Simulation summary

[r²SCAN] magnesium mercury zinc selenide (MgHg2Zn3Se6) (P3m1, trigonal) (remark: doubtful): κL,c(300 K) = 0.748 W/mK
[r2SCAN+rVV10] boron nitride (P-6m2, hexagonal), at 3 GPa (remark: doubtful): κL,c(300 K) = 15.25 W/mK [experiment: BN (P63/mmc) at ambient pressure: thermal conductivity = 4.8 W/(m K) (along c, 295 K, time-domain thermoreflectance)]
[GGA-PBEsol] Be2Zn3S4Te (R3m) (remark: doubtful): κL,c(300 K) = 15.63 W/mK
[r²SCAN] ordered Ge0.75Sn0.25 (P-6m2, hexagonal) (remark: doubtful; metallic, and in good metals electrons carry most of the heat; the lattice part leaves out scattering by electrons, so may be too high): κL,c(300 K) = 16.72 W/mK
[r²SCAN] chalcopyrite CuBSe2 (I-42d) (remark: doubtful): κL,c(300 K) = 8.172 W/mK
[r²SCAN] InSc3O6 (R-3) (remark: doubtful): κL,c(300 K) = 7.612 W/mK
[GGA-PBEsol] AgIn2PSe2 (I-4m2, tetragonal) (remark: doubtful): κL,c(300 K) = 1.127 W/mK
[GGA-PBEsol] magnesium cadmium oxide (Mg2CdO3) (P-3m1, trigonal), at 6 GPa (remark: doubtful): κL,c(300 K) = 9.534 W/mK
[r²SCAN] indium gallium aluminum phosphide (InGaAl3P5) (R3m, rhombohedral) (remark: doubtful): κL,c(300 K) = 15.21 W/mK
[r²SCAN] In3AlAs2Sb2 (P3m1, trigonal) (remark: doubtful): κL,c(300 K) = 6.763 W/mK
[GGA-PBEsol] ZnInAlS4 (I-4) (remark: doubtful): κL,c(300 K) = 9.123 W/mK
[r²SCAN] zinc silicate (I-42m, tetragonal) (remark: doubtful: two programs disagree under PBEsol): κL,c(300 K) = 23.53 W/mK
[r²SCAN] magnesium cadmium zinc selenide (Mg2CdZnSe4) (I-42m, tetragonal) (remark: doubtful): κL,c(300 K) = 6.596 W/mK
[r2SCAN+D3(BJ)] alpha-magnesium chloride (remark: doubtful): κL,c(300 K) = 1.519 W/mK
[GGA-PBEsol] AgIn3P2Se2 (P-4m2, tetragonal) (remark: doubtful: two programs disagree under PBEsol): κL,c(300 K) = 1.466 W/mK
[r²SCAN] MgCd2ZnSe4 (P3m1) (remark: doubtful): κL,c(300 K) = 3.993 W/mK
[r2SCAN+D3(BJ)] ordered Hf0.5Zr0.5S2 (P-3m1, trigonal), periodic 1/1 multilayer (remark: doubtful: two programs disagree under rev-vdW-DF2): κL,c(300 K) = 1.493 W/mK
[r²SCAN] Cd7Se5Te2 (R3m, rhombohedral) (remark: doubtful): κL,c(300 K) = 4.185 W/mK
[r2SCAN+D3(BJ)] 1T-HfS2 (P-3m1), +4.5% shear strain between [1-100] and [11-20] (remark: doubtful): κL,c(300 K) = 2.855 W/mK
[r²SCAN] ordered Mg0.25Zn0.75O (R3m, rhombohedral) (remark: doubtful): κL,c(300 K) = 24.50 W/mK
[GGA-PBEsol] HgZn3Se3Te (P3m1) (remark: doubtful): κL,c(300 K) = 1.536 W/mK
[r²SCAN] Ge5Si (P-3m1, trigonal) (remark: doubtful): κL,c(300 K) = 28.71 W/mK
[GGA-PBEsol] AlBN2 (R3m, rhombohedral) (remark: doubtful): κL,c(300 K) = 39.91 W/mK
[GGA-PBEsol] MgZn2Te3 (P-4m2) (remark: doubtful: two programs disagree under PBEsol): κL,c(300 K) = 6.307 W/mK
[r²SCAN] Ti2Si3C5 (P3m1) (remark: doubtful): κL,c(300 K) = 28.06 W/mK
[r²SCAN] gallium aluminum nitride (GaAl2N3) (I4/mmm, tetragonal) (remark: doubtful): κL,c(300 K) = 21.60 W/mK
[GGA-PBEsol] MgHgZn3Se5 (R3m) (remark: doubtful): κL,c(300 K) = 0.786 W/mK
[GGA-PBEsol] BeHgSi2P4 (I-4, tetragonal) (remark: doubtful): κL,c(300 K) = 13.94 W/mK
[GGA-PBEsol] GaAl2B2N5 (R3m, rhombohedral), biaxial ε∥ = -2.25%, (0001) plane (remark: doubtful): κL,c(300 K) = 19.68 W/mK
[r²SCAN] HgZn5S5Se (P3m1) (remark: doubtful): κL,c(300 K) = 0.985 W/mK
[GGA-PBEsol] LiNbO2 (P63/mmc) (remark: doubtful: two programs disagree under PBEsol): κL,c(300 K) = 5.101 W/mK
[r²SCAN] LiGeP (R3m): κL,c(300 K) = 1.478 W/mK